HfSe3 (hafnium triselenide) (space group P2_1/m), -1% biaxial strain in the (001) plane / rVV10 / lowest ω_opt(Γ) (< 0 if imaginary) 41.15 cm⁻¹
O1-NiO2 (space group P-3m1), +0.8% uniaxial strain along [1-100] / rVV10 (remark: doubtful: it relaxed to a cell whose proportions differ from the given one's by over 8%) / lowest ω_opt(Γ) (< 0 if imaginary) 466.5 cm⁻¹
AuNiPb2 (space group P-3m1), -1.2% biaxial strain in the (10-10) plane / HSE06 hybrid DFT / lowest ω_opt(Γ) (< 0 if imaginary) 75.73 cm⁻¹
Cd3MgTe4 (space group Pmm2) / r2SCAN meta-GGA / lowest ω_opt(Γ) (< 0 if imaginary) 33.77 cm⁻¹ / direction-averaged optical dielectric constant 6.711 / long-wavelength index of refraction (isotropic average) 2.591
H2SeSi (space group Cm), on the lattice of SiSH2 / r²SCAN+rVV10 / lowest ω_opt(Γ) (< 0 if imaginary) 57.56 cm⁻¹
Ag8Au2InSb (space group C2/m) / DFT (PBEsol) / lowest ω_opt(Γ) (< 0 if imaginary) 51.44 cm⁻¹
AgCaGaMg (space group F-43m) / PET-OMAD-S (machine-learned potential) / lowest ω_opt(Γ) (< 0 if imaginary) 81.91 cm⁻¹
CdS2Sn (space group R-3m) / PET-OMat-S (machine-learned potential) / lowest ω_opt(Γ) (< 0 if imaginary) 31.99 cm⁻¹
Ga (space group R-3m) / PET-OMat-S (machine-learned potential) / lowest ω_opt(Γ) (< 0 if imaginary) 56.57 cm⁻¹
NiTi3 (space group Pm-3n) / r2SCAN meta-GGA / lowest ω_opt(Γ) (< 0 if imaginary) 147.0 cm⁻¹
Hg4MgSTe4 (space group I-4m2), +1.5% biaxial strain in the (001) plane / N12 / lowest ω_opt(Γ) (< 0 if imaginary) 12.75 cm⁻¹
GeMg4O8Si (space group F-43m) / r2SCAN meta-GGA / lowest ω_opt(Γ) (< 0 if imaginary) 207.4 cm⁻¹ / direction-averaged optical dielectric constant 3.030 / long-wavelength index of refraction (isotropic average) 1.741 / birefringence Δn (ne − no) 0.000
Al3Sc2Zn (space group R-3m) / r2SCAN meta-GGA / lowest ω_opt(Γ) (< 0 if imaginary) 126.6 cm⁻¹
Mg7Se3Te4 (space group R3m) / PET-MAD-S 1.6 (machine-learned potential) / lowest ω_opt(Γ) (< 0 if imaginary) 21.51 cm⁻¹
CaZnGe (space group P4/nmm) / PET-MAD-S 1.6 (machine-learned potential) / lowest ω_opt(Γ) (< 0 if imaginary) 80.67 cm⁻¹
InAlO3 (space group R32) / DFT (PBEsol) / lowest ω_opt(Γ) (< 0 if imaginary) 148.6 cm⁻¹ / direction-averaged optical dielectric constant 4.178 / average κL at room temperature 8.418 W/m·K / phonon thermal conductivity κph in the plane normal to c at room temperature 8.569 W/m·K / c-axis lattice thermal conductivity at room temperature 8.115 W/m·K / orientation-averaged phonon thermal conductivity at room temperature for isotopically pure material 8.424 W/m·K
AlMoZn2 (space group P4/mmm), +4.5% shear strain between [100] and [001] / DFT-LDA / lowest ω_opt(Γ) (< 0 if imaginary) 165.1 cm⁻¹
AuCa2Pd (space group Amm2) / DFT (PBEsol) / lowest ω_opt(Γ) (< 0 if imaginary) 74.54 cm⁻¹ / λ 0.160 / electronic mean free path ℓ at room temperature 19.47 nm
WIr2Ni (space group I4/mmm) / SevenNet-0 (machine-learned potential) / lowest ω_opt(Γ) (< 0 if imaginary) 107.7 cm⁻¹
Cu7Ge (space group Fm-3m) / GFN1-xTB (tight binding) / lowest ω_opt(Γ) (< 0 if imaginary) 56.73 cm⁻¹
Zn2GeSiAs4 (space group I-4) / DFT (PBEsol) / lowest ω_opt(Γ) (< 0 if imaginary) 69.25 cm⁻¹
Al2GaN3 (space group Cc) / DFT (PBEsol) / lowest ω_opt(Γ) (< 0 if imaginary) 166.5 cm⁻¹ / direction-averaged optical dielectric constant 5.013 / long-wavelength index of refraction (isotropic average) 2.239 [expt.: Al2GaN3 (alloy, P63mc): refractive index 2.211 (film, along c, prism coupling at 632.8 nm)]
RbBTiO4 (space group F-43m) / PET-OMat-S (machine-learned potential) / lowest ω_opt(Γ) (< 0 if imaginary) 76.92 cm⁻¹ / average κL at room temperature 4.114 W/m·K / orientation-averaged phonon thermal conductivity at room temperature for isotopically pure material 4.134 W/m·K
AlInN2 (space group P-4m2), +3% uniaxial strain along [100] / DFT (PBEsol) / lowest ω_opt(Γ) (< 0 if imaginary) 204.3 cm⁻¹
In3SnZn2 (space group P4/mmm) / DFT (PBEsol) / lowest ω_opt(Γ) (< 0 if imaginary) 19.17 cm⁻¹
Cu3Au-type MnNi3, -1% uniaxial strain along [110] / r2SCAN meta-GGA / lowest ω_opt(Γ) (< 0 if imaginary) 215.7 cm⁻¹
MgOSc3 (space group Pm-3m) / SevenNet-l3i5 (machine-learned potential) / lowest ω_opt(Γ) (< 0 if imaginary) 82.90 cm⁻¹
Hg2Cd3S4Se (space group R3m) / Stillinger-Weber (force field) / lowest ω_opt(Γ) (< 0 if imaginary) 38.47 cm⁻¹
AlB2N2P (space group I-4m2), +3% uniaxial strain along [110] / r2SCAN meta-GGA / lowest ω_opt(Γ) (< 0 if imaginary) 251.0 cm⁻¹
Mg2BeSe3 (space group Cc), on the lattice of Mg2BeS3 / HSE06 hybrid DFT / lowest ω_opt(Γ) (< 0 if imaginary) 49.61 cm⁻¹
Heusler ZrPd2Al (space group Fm-3m) / PET-OMat-S (machine-learned potential) / lowest ω_opt(Γ) (< 0 if imaginary) 54.12 cm⁻¹
BaSrB2Se5 (space group P1), on the lattice of BaSrB2S5 / DFT (PBEsol) / lowest ω_opt(Γ) (< 0 if imaginary) 41.02 cm⁻¹ / direction-averaged optical dielectric constant 5.895 / long-wavelength index of refraction (isotropic average) 2.428